Computed values

When Lu5Rh3 (space group P6_3/mcm) is calculated with r2SCAN, the cell length a is 8.054 Å and the lattice constant c is 6.094 Å.

We ran r2SCAN on CoPtNi3Al5 (space group P4mm) and found that its cell length a is 2.860 Å and its lattice constant c is 14.89 Å.

We ran r2SCAN on Y2Cr2CSi2 (space group C2/m) and found that its cell length a is 10.54 Å, its b-axis length is 3.724 Å and its lattice constant c is 6.973 Å.

When CdHgTe2 (space group P3m1) is calculated with r2SCAN, the cell length a is 4.637 Å and the lattice constant c is 7.604 Å.

When HfMoPt4Si6 (space group Pm) is calculated with r2SCAN, the cell length a is 5.530 Å, the b-axis length is 3.541 Å and the lattice constant c is 9.405 Å.

When the point defect Pt(Pd) (site 1 of 3) in Pd3Ni (space group C2/m) (substitution level 1/24) is calculated with PBEsol, the cell length a is 5.359 Å, the b-axis length is 5.358 Å, the lattice constant c is 8.072 Å, the average bond length at the dopant site (12 nearest neighbors) is 2.681 Å and the volume change per atom is 0.084 %.

We ran r2SCAN on the point defect Hf(V) in VSe (space group Cmcm) (substitution level 1/16) and found that its cell length a is 3.844 Å, its b-axis length is 6.377 Å, its lattice constant c is 6.067 Å, its average bond length at the dopant site (6 nearest neighbors) is 2.698 Å and its volume change per atom is 0.618 %.

We ran r2SCAN on W substituting for Nb in Sr3Nb4O12 (space group Im-3) (1 in 8) and found that its cell length a is 7.977 Å, its average bond length at the dopant site (6 nearest neighbors) is 1.966 Å and its volume change per atom is -0.632 %.

When Fe substituting for Co in Li2CoSnS4 (space group Pc) (1 in 4) is calculated with HSE06, the cell length a is 6.392 Å, the b-axis length is 6.760 Å, the lattice constant c is 10.21 Å, the average bond length at the dopant site (4 nearest neighbors) is 2.365 Å and the volume change per atom is 0.375 %.

We ran r2SCAN on YCu4Al2 (space group I4/mmm) and found that its cell length a is 6.354 Å, its lattice constant c is 5.105 Å, its theoretical density is 6.397 g/cc, its mean nearest-neighbor separation is 2.508 Å and its smallest interatomic separation is 2.417 Å.

When Ca4Pt2Pd (space group R-3m) is calculated with r2SCAN, the cell length a is 4.922 Å, the lattice constant c is 24.02 Å, the theoretical density is 6.494 g/cc, the mean nearest-neighbor separation is 3.004 Å and the smallest interatomic separation is 2.996 Å.

When Zn substituting for In in Cr2InSe4 (space group I41/amd) (1 in 4) is calculated with PBEsol, the cell length a is 7.567 Å, the lattice constant c is 10.71 Å, the average bond length at the dopant site (4 nearest neighbors) is 2.486 Å and the volume change per atom is -2.591 %.

Experiment gives Sc3TlB (Pm-3m) a = 4.52 Å (diffraction). We ran r2SCAN on Sc3TlB (space group Pm-3m) and found that its cell length a is 4.674 Å.

We ran r2SCAN+D3(BJ) on the point defect Ta(Ti) in TiSnSe4 (space group P-3m1) (substitution level 1/6) and found that its cell length a is 3.691 Å, its lattice constant c is 24.62 Å, its average bond length at the dopant site (6 nearest neighbors) is 2.602 Å and its volume change per atom is 0.048 %.

When Cd substituting for Ag in Ba4Ag2Ga (space group R-3m) (1 in 8) is calculated with r2SCAN, the cell length a is 5.805 Å, the lattice constant c is 28.23 Å, the average bond length at the dopant site (8 nearest neighbors) is 3.612 Å and the volume change per atom is 0.803 %.

When GeSb2SeTe3 (space group Cm) is calculated with rVV10, the cell length a is 7.434 Å, the b-axis length is 4.287 Å and the lattice constant c is 27.62 Å.

When SrIrIn4 (space group Pmma) is calculated with r2SCAN, the cell length a is 8.688 Å, the b-axis length is 4.364 Å, the lattice constant c is 7.686 Å, the theoretical density is 8.422 g/cc, the mean nearest-neighbor separation is 2.838 Å and the average distance between Sr and its 13 nearest neighbours is 3.528 Å.

When ordered Mg0.5Cd0.25Hg0.25Se (space group Cm) is calculated with HSE06, the cell length a is 7.434 Å, the b-axis length is 4.293 Å, the lattice constant c is 14.15 Å, the theoretical density is 5.063 g/cc, the mean nearest-neighbor separation is 2.603 Å and the average distance between Cd and its 4 nearest neighbours is 2.652 Å.

We ran PBEsol on half-Heusler CePtBi and found that its cell length a is 6.762 Å.

We ran r2SCAN on the point defect Ta(Ag) in hcp Ag (substitution level 1/36) and found that its cell length a is 2.904 Å, its lattice constant c is 4.750 Å, its average bond length at the dopant site (12 nearest neighbors) is 2.889 Å and its volume change per atom is -0.044 %.

When ordered Sc0.5In0.375Al0.125N (space group Pmm2) is calculated with r2SCAN, the cell length a is 3.189 Å, the b-axis length is 6.407 Å and the lattice constant c is 9.006 Å.

When the point defect Hg(Ag) in AgCu2SbSe4 (space group I-42m) (substitution level 1/4) is calculated with r2SCAN, the cell length a is 5.859 Å, the lattice constant c is 11.40 Å, the average bond length at the dopant site (4 nearest neighbors) is 2.689 Å and the volume change per atom is 1.293 %.

When Tb2Mo3Si4 (space group P2_1/c) is calculated with PBEsol, the cell length a is 6.795 Å, the b-axis length is 6.829 Å, the lattice constant c is 6.691 Å, the theoretical density is 8.138 g/cc, the mean nearest-neighbor separation is 2.582 Å and the angle β between the conventional lattice vectors a and c is 109.3 degrees.

When CuCo2Sn2 (space group Pmma) is calculated with PBEsol, the cell length a is 5.162 Å, the b-axis length is 4.064 Å and the lattice constant c is 7.085 Å.